Simulation summary

Compound & Space group & Case & Functional & Remark & Result & measured \\
\hline
Ga2MoWO8F2 & P-4m2 & -1.6% uniaxial strain along [100] & rev-vdW-DF2 & - & theoretical smallest direct gap 3.430 eV & - \\
AgLu2AsSe2 & I-4m2 & - & optB88-vdW & - & theoretical smallest direct gap 1.650 eV & - \\
2H-SiC & P63mc & +0.8% uniaxial strain along [1-100] & HSE06 hybrid DFT & - & theoretical smallest direct gap 5.047 eV & unstrained SiC (cubic, F-43m): smallest direct gap = 6.0 eV (300 K) \\
orthorhombic SiSn & Pmm2 & - & DFT (PBEsol) & - & theoretical smallest direct gap 0.340 eV & - \\
LuScCu2O2Se2 & P4mm & - & B1WC & - & theoretical smallest direct gap 2.227 eV & - \\
tetragonal CaTl$_2$GeS$_4$ & I-42m & - & HSE06 hybrid DFT & - & theoretical smallest direct gap 1.704 eV; hole mass (harmonic mean over directions) 0.642 m_e & - \\
LaScCN2O2 & P3m1 & - & HSE06 hybrid DFT & - & theoretical smallest direct gap 4.785 eV & - \\
α-CF4 & C2/c & - & rVV10 & - & theoretical smallest direct gap 9.071 eV & - \\
3R-GaCuO$_2$ & - & - & DD-PBE0 & - & theoretical smallest direct gap 3.780 eV & GaCuO2 (Pna21): optical gap = 1.47 eV (at an unstated temperature, by diffuse reflectance, on a powder) \\
tetragonal B$_2$NP & P-4m2 & - & GFN1-xTB (tight binding) & - & theoretical smallest direct gap 3.228 eV & - \\
PtSnSeS2 & C2/m & -0.75% biaxial strain in the (010) plane & HISS & - & theoretical smallest direct gap 2.334 eV & - \\
trigonal PtTiHfSe$_6$ & P3m1 & - & BEEF-vdW & doubtful: the gap is so narrow that the bands may be crossed or inverted & theoretical smallest direct gap 0.222 eV & - \\
rock-salt MgSe & Fm-3m & +3.6% uniaxial strain along [001] & r2SCAN meta-GGA & - & theoretical smallest direct gap 3.175 eV & unstrained MgSe (zinc blende, F-43m): band gap = 4.05 eV (300 K) \\
YAlO3 & R-3c & +2.4% biaxial strain in the (0001) plane & MGGAC & - & theoretical smallest direct gap 5.742 eV & - \\
KNa2Sc3Se6 & Cm & - & HISS+SOC & - & theoretical smallest direct gap 3.298 eV & - \\
monoclinic Rb$_2$H$_2$Se & C2/c & on the lattice of Rb2H2Te & AM05 & - & theoretical smallest direct gap 2.671 eV & - \\
vacancy-ordered double perovskite PtCs$_2$Cl$_6$ & - & - & HSE06@PBE & - & theoretical smallest direct gap 3.391 eV & optical gap = 2.16 eV (powder) \\
tetragonal Sn$_2$CsF$_5$ & I4/mmm & on the lattice of CsPb2F5 & HISS & - & theoretical smallest direct gap 4.334 eV & - \\
CdI2-type HfS$_2$ & - & +0.75% biaxial strain in the (0001) plane & GW (G₀W₀@r2SCAN) & - & theoretical smallest direct gap 3.120 eV & - \\
K3Zn2F7 & I4/mmm & +1.6% biaxial strain in the (100) plane & HSE06 hybrid DFT & - & theoretical smallest direct gap 7.835 eV & - \\
tetragonal Ag$_2$RbCsSe$_2$ & P4mm & - & HSE06 hybrid DFT & - & theoretical smallest direct gap 1.531 eV & - \\
rhombohedral YRbTe$_2$ & R-3m & - & HSE06 hybrid DFT & - & theoretical smallest direct gap 2.971 eV; hole mass (harmonic mean over directions) 0.352 m_e & - \\
tetragonal TiSiO$_4$ & I-4 & +2% biaxial strain in the (001) plane & HSE06 hybrid DFT & - & theoretical smallest direct gap 5.929 eV & - \\
rhombohedral AlBAs$_2$ & R3m & - & PBEsol0 & - & theoretical smallest direct gap 1.925 eV & - \\
rhombohedral Zn$_3$Mg$_2$S$_3$Te$_2$ & R3m & - & AM05 & - & theoretical smallest direct gap 0.756 eV & - \\
In2Ga3P2As3 & Imm2 & -1% biaxial strain in the (001) plane & HSE06 hybrid DFT & - & theoretical smallest direct gap 1.139 eV; energy relative to the unstrained cell 1.709 meV/atom; mean in-plane stress, positive in tension -1.157 GPa & - \\
trigonal CaH$_2$S$_2$ & P-3m1 & - & B1WC & - & theoretical smallest direct gap 4.962 eV & - \\
trigonal Ga$_5$InSb$_6$ & P3m1 & - & M06-HF & - & theoretical smallest direct gap 4.956 eV & - \\
cubic Sr$_2$Si & Fm-3m & +1.6% biaxial strain in the (001) plane & DFT (PBEsol) & - & theoretical smallest direct gap 0.216 eV & - \\
tetragonal TiCu$_2$Ag$_2$Te$_4$ & I-42m & -0.75% biaxial strain in the (001) plane & HSE06 hybrid DFT & - & theoretical smallest direct gap 1.787 eV; energy relative to the unstrained cell 0.538 meV/atom; mean in-plane stress, positive in tension -0.427 GPa & - \\
trigonal SiGe & P-3m1 & - & HSE06 hybrid DFT & - & theoretical smallest direct gap 0.812 eV & - \\
CsRbLi2Hg2Te4 & Cmm2 & - & evGW0@PBEsol & - & theoretical smallest direct gap 2.950 eV & - \\